First-principles data

TeSe2 [C2/m, No. 12] by r²SCAN+rVV10 -> volume 32.1 Å³ per atom
BaLaPdSe3 [Cmcm, No. 63] by r²SCAN+rVV10 -> volume 27.6 Å³ per atom
langasite-type Pb3Mn3(TeO6)(PO4)2 by r²SCAN+U -> volume 14.7 Å³ per atom
Ca3Pt4Ga4 [I-43m, No. 217] by r²SCAN -> volume 20.7 Å³ per atom
W3MoB4 [Imm2, No. 44] by r²SCAN -> volume 10.3 Å³ per atom
Mg3Si2 [P4_32_12, No. 96] by r²SCAN -> volume 18.7 Å³ per atom
Nb5Ga3B [P6_3/mcm, No. 193] by r²SCAN -> volume 15.6 Å³ per atom
Ca4Pt2Ag [R-3m, No. 166] by r²SCAN -> volume 24.7 Å³ per atom
K2Si4O9 [P-1, No. 2] by r²SCAN -> volume 15.8 Å³ per atom [measured: K2Si4O9 (P63/m): volume 12.00 Å³/atom (diffraction)]
KGaW2O8 [P-3m1, No. 164] by r²SCAN -> volume 16.2 Å³ per atom
Mg3Ag2Ga9 [Immm, No. 71] by r²SCAN -> volume 18.0 Å³ per atom
KEu(SO4)2 [P-3m1, No. 164] by r²SCAN -> volume 16.7 Å³ per atom
Sc4SnGeN2 [P-6m2, No. 187] by r²SCAN -> volume 16.1 Å³ per atom
Ca4Te3Br2 [C2/m] by r²SCAN+rVV10 -> volume 33.4 Å³ per atom
Y4Ga6Al7 [Im-3m, No. 229] by r²SCAN -> volume 19.0 Å³ per atom
BaP2 [Pc, No. 7] by r²SCAN+rVV10 -> volume 26.6 Å³ per atom